Q: What does r2SCAN give for Ge2O8SiTi (space group Cmmm, orthorhombic)?
A: The E_form is -2.5 eV atom⁻¹.

Task: estimate the PET-OMat-S (machine-learned potential) result for Ge2Si7Sn3 (space group P3m1, trigonal).
Answer: average volume per atom 25 Å³/atom

Q: What does HSE06 give for Ti4O5 (titanium oxide) (space group I4/m, tetragonal) (-1% biaxial strain in the (100) plane)?
A: The calculated Eg is 0.0 eV.

Task: estimate the PBEsol+D3(BJ) result for Ba2BrP (space group R-3m, rhombohedral).
Answer: Hill shear modulus 20.18 GPa, Hill-averaged Young's modulus 51.56 GPa, second-order elastic constant C11 68.58 GPa, second-order elastic constant C12 21.95 GPa and second-order elastic constant C13 29.58 GPa

Task: estimate the PBEsol result for Cu3Bi3Te5Se (space group Cm) (remark: without LO-TO splitting).
Answer: highest phonon wavenumber at q = 0 (without LO–TO splitting) 209 cm⁻¹

Task: estimate the r2SCAN result for the Pr-Ag-Al compound PrAgAl3 (space group I4mm, tetragonal) (+1.5% biaxial strain in the (100) plane).
Answer: total magnetic moment per atom 0.5 μ_B/atom

Q: What does HSE06 give for Al5AsP2Sb2 (space group Imm2, orthorhombic)?
A: The lattice parameter a is 4.089 Å, the lattice constant b is 4.090 Å, the unit-cell parameter c is 28.96 Å, the mass per unit volume is 3.532 g cm⁻³, the average nearest-neighbour interatomic distance is 2.470 Å and the shortest Sb–X distance (X in the first shell) is 2.612 Å.

Q: What does MACE-MPA-0 (machine-learned potential) give for Fe2GePY (space group I4mm, tetragonal) (+1.2% uniaxial strain along [110])?
A: The average volume per atom is 15 Å³/atom.

Task: estimate the SCAN result for the Sc-Sn compound Sc3Sn (space group Pm-3m, cubic).
Answer: average volume per atom 23 Å³/atom

Q: What does PET-MAD-S 1.6 (machine-learned potential) give for orthorhombic beryllium silicon nitride (-0.5% biaxial strain in the (010) plane)?
A: The average volume per atom is 8 Å³/atom.
In the lab, unstrained BeSiN2 (Pna21) shows a volume of 8.36 Å³/atom (diffraction).

Q: What does r²SCAN+D3(BJ) give for Cl7FeTe (space group P1, triclinic) (at 4 GPa)?
A: The d_max from Cl to its first coordination shell is 2.332 Å and the volume change is -16.28 %.

Task: estimate the GAM result for LiNbRuSi (lithium niobium ruthenium silicide) (space group F-43m, cubic).
Answer: Hill shear modulus 107.1 GPa, Hill-averaged Young's modulus 272.6 GPa, second-order elastic constant C11 288.5 GPa, second-order elastic constant C12 155.8 GPa and second-order elastic constant C44 147.6 GPa

Task: estimate the LDA result for AgRhSi2 (space group P21/m) (remark: doubtful: it includes the strain energy of another functional's geometry).
Answer: E_form -0.3 eV atom⁻¹

Q: What does PBEsol give for GeLuSi (space group Cmcm, orthorhombic)?
A: The Debye temperature ΘD from the average sound velocity is 345.4 K.

Q: What does HSE06 give for VPdS2 (space group P-6m2) (remark: without LO-TO splitting)?
A: The highest phonon wavenumber at q = 0 (without LO–TO splitting) is 564 cm⁻¹.

Q: What does rev-vdW-DF2 give for divanadium phosphide (space group I4/mcm, tetragonal)?
A: The near-Fermi-level density of states (DOS, window half-width ≈ 0.2 eV) is 1.005 states/eV per atom.